| Formula | Space group | Case | expt. | Theory | Remark | Result |
|---|---|---|---|---|---|---|
| 2H-ScCuO2 | P63/mmc | - | ScCuO2 (3-layer polytype, R-3m): optical gap = 3.88 eV (powder, UV-vis absorption spectra) | AK13 | - | calculated E<sub>g</sub>^dir 2.803 eV |
| cubic perovskite lanthanum gallium oxide | - | - | LaGaO3 (Pnma): volume = 11.78 Å³/atom (diffraction) | HSE06 | - | cell volume per atom 12 Å3/atom |
| Ti6CrNi5 | Cmmm | - | - | MACE-MPA-0 (machine-learned potential) | doubtful: the cell is unstable against strain in DFT | G<sub>VRH</sub> 28.01 GPa; Young's modulus E in the Hill approximation 78.67 GPa; ν<sub>VRH</sub> 0.405; v<sub>L</sub> (polycrystal) 5.223 km/s; polycrystalline shear wave velocity 2.092 km/s; θ<sub>D</sub>^el 295.0 K |
| MgAuB<sub>4</sub> | P6/mmm | - | - | mBEEF | - | cell volume per atom 10 Å3/atom |
| La<sub>2</sub>Se<sub>2</sub>HF | P-6m2 | - | - | PBEsol | without LO-TO splitting | highest Γ-point phonon frequency 950 1/cm |
| ScAg<sub>3</sub>As<sub>2</sub>O<sub>8</sub> | C2/m | (100)-plane biaxial strain: +0.8% | - | MACE-MPA-0 (machine-learned potential) | - | energy relative to the unstrained structure 0.587 meV atom⁻¹; average in-plane stress (tensile positive) 0.823 GPa |
| Rb<sub>2</sub>ScSbTe<sub>4</sub> | P2/m | - | - | r2SCAN | - | unit-cell parameter a 7.730 Å; unit-cell parameter b 4.420 Å; lattice parameter c 8.824 Å; calculated density 4.873 g/cm³; average nearest-neighbor distance ⟨d<sub>NN</sub>⟩ 3.164 Å; β (conventional cell) 106.6 ° |
| TiMoAs<sub>2</sub> | Pmc2<sub>1</sub> | uniaxial strain ε = +2% along [001] | - | SOGGA | - | calculated E<sub>gap</sub> 0.0 eV |
| K<sub>3</sub>BP<sub>2</sub> | C2/c | - | - | LDA | - | orientationally averaged effective hole mass (harmonic average) 1.069 m_e |
| CdHgZn<sub>3</sub>Se<sub>5</sub> | Imm2 | (001)-plane biaxial strain: +3% | - | PBEsol | - | orientationally averaged effective hole mass (harmonic average) 0.124 m_e; energy relative to the unstrained structure 7.539 meV atom⁻¹; average in-plane stress (tensile positive) 1.648 GPa |
| lanthanum iron oxide (LaFeO<sub>3</sub>) | Imma | - | LaFeO3 (orthorhombic perovskite, Pnma): ordered moment = 3.9 μB (for Fe) | r2SCAN | - | electronic DOS in a window of about ±0.2 eV centered on the Fermi energy 0.173 states/eV per atom; spin polarization P close to the Fermi level -21.05 %; maximum spin magnetic moment on a single atom 4.032 μB |
| Na<sub>2</sub>BePbP<sub>2</sub> | P3m1 | - | - | HSE06 | - | calculated E<sub>g</sub>^dir 1.182 eV |
| Mg<sub>3</sub>Y<sub>3</sub>RhCuZn | P-62c | shear strain of +1.12% between the [1-100] and [11-20] directions | - | optB88-vdW | - | electronic DOS in a window of about ±0.4 eV centered on the Fermi energy 0.727 states/eV per atom |
| Ta4MoSSe9 | R3m | - | - | r2SCAN+rVV10 | - | cell volume per atom 22 Å3/atom |
| ordered Ta<sub>0.5</sub>Nb<sub>0.5</sub>O<sub>2</sub> | R3m | - | - | r2SCAN+D3(BJ) | - | formation energy from the elements -2.4 eV/atom |
| simple hexagonal germanium | - | - | - | LDA (VWN) | - | electronic DOS in a window of about ±0.2 eV centered on the Fermi energy 0.408 states/eV per atom; average Fermi velocity 15.05 10⁵ m/s |
| MgZn2Bi2 | P-3m1 | - | - | PBEsol | without LO-TO splitting | highest Γ-point phonon frequency 170 1/cm |
| In<sub>2</sub>Al<sub>6</sub>N<sub>4</sub>Sb<sub>3</sub>As | Cm | - | - | MS-PBEl | doubtful: it includes the strain energy of another functional's geometry | formation energy from the elements -0.3 eV/atom |
| Sn5S2SeTe2 | R-3m | -0.8% biaxial strain in the (0001) plane | - | PBEsol | - | cell volume per atom 27 Å3/atom |
| Te<sub>3</sub>P<sub>4</sub> | R-3m | same cell size and shape as Te<sub>3</sub>As<sub>4</sub> | - | rev-vdW-DF2 | doubtful: a control may not isolate what it is meant to, or may not be quite as described | electronic DOS in a window of about ±0.4 eV centered on the Fermi energy 0.337 states/eV per atom |
| BaSrCrSnO<sub>6</sub> | F-43m | (001)-plane biaxial strain: -3% | - | MACE-MPA-0 (machine-learned potential) | - | cell volume per atom 13 Å3/atom |
| CsInCuSe<sub>2</sub> | Cmme | - | - | PBEsol | - | formation energy from the elements -0.4 eV/atom |
| C14H14N4O4 | P-1 | at 1 GPa | C14H14N4O4 (P-1) at ambient pressure: volume = 9.93 Å³/atom (298 K, diffraction) | HSE06+D3(BJ) | doubtful: the cell isn't fully relaxed | cell volume per atom 9 Å3/atom |
| Y<sub>6</sub>IrO<sub>12</sub> | R-3 | uniaxial strain ε = +4.5% along [0001] | - | HSE06 | - | calculated E<sub>gap</sub> 2.1 eV |
| Mg<sub>2</sub>ZrPbO<sub>6</sub> | R3 | (0001)-plane biaxial strain: +3% | - | r2SCAN | - | conduction-band effective mass 0.55 m_e |
| Ba<sub>3</sub>ZnAs<sub>2</sub>O | P4/mmm | - | - | MS-B86bl | - | calculated E<sub>g</sub>^dir 0.849 eV |
| AuInO<sub>2</sub> | R-3m | - | - | MACE-MPA-0 (machine-learned potential) | - | single-crystal elastic constant C44 27.90 GPa; ν<sub>VRH</sub> 0.345; v<sub>L</sub> (polycrystal) 4.142 km/s; polycrystalline shear wave velocity 2.016 km/s; θ<sub>D</sub>^el 270.1 K |
| ErV<sub>2</sub> | P6/mmm | - | - | MACE-MPA-0 (machine-learned potential) | doubtful: it relaxed to a cell whose proportions differ from the given one's by over 8% | single-crystal elastic constant C11 -49.27 GPa; single-crystal elastic constant C12 256.1 GPa; single-crystal elastic constant C13 61.26 GPa; single-crystal elastic constant C33 83.84 GPa; single-crystal elastic constant C44 33.84 GPa |
| ZrCu<sub>2</sub>Sb | P6<sub>3</sub>/mmc | - | - | PET-OMat-S (machine-learned potential) | without LO-TO splitting | highest Γ-point phonon frequency 200 1/cm |
| BaCa<sub>3</sub>Ge<sub>4</sub>O<sub>12</sub> | Pm | - | - | PBEsol | - | average nearest-neighbor distance at the 10-coordinate Ba site 2.681 Å |
| Ta<sub>3</sub>WS<sub>6</sub> | R3 | - | - | WC | - | electronic DOS in a window of about ±0.2 eV centered on the Fermi energy 0.523 states/eV per atom |
| CoNi<sub>6</sub>Cu<sub>5</sub> | Immm | - | - | PET-OMat-S (machine-learned potential) | - | frequency of the lowest Γ-point optical mode (negative values denote imaginary frequencies) 126.4 1/cm |